DFT results

monoclinic HfO2 (space group P21/c), Mg substituting for Hf, 1 in 8 / HSE06 / computed largest energy gap near the Fermi level 3.705 eV / computed gap between the highest occupied and lowest unoccupied levels 1.781 eV / total spin moment per cell 2 μ_B / largest on-site spin moment 0.803 μ_B; vs experiment: undoped HfO2 (monoclinic, P21/c): band gap 5.8 eV
rhombohedral chromium(III) chloride, cadmium replacing chromium (Cd_Cr), 1 of 8 replaced / r2SCAN+rVV10 / computed largest energy gap near the Fermi level 2.316 eV / computed gap between the highest occupied and lowest unoccupied levels 0.000 eV; vs experiment: undoped CrCl3 (R-3): optical gap 1.76 eV (single crystal, low-temperature absorbance)
MgZn5S5Se (space group P3m1), Bi substituting for Se, 1 in 4 / r2SCAN+D3(BJ)-ATM (remark: doubtful: the moment doesn't fit the electron count, so bands are partly filled on this k-mesh) / computed largest energy gap near the Fermi level 0.569 eV / computed gap between the highest occupied and lowest unoccupied levels 0.000 eV
cubic ordered Zr0.75Ti0.25O2 (space group P-43m, No. 215), bismuth replacing titanium (Bi_Ti), 1 of 4 replaced / HSE12 / computed largest energy gap near the Fermi level 2.194 eV / computed gap between the highest occupied and lowest unoccupied levels 1.705 eV / total spin moment per cell 1 μ_B / largest on-site spin moment 0.174 μ_B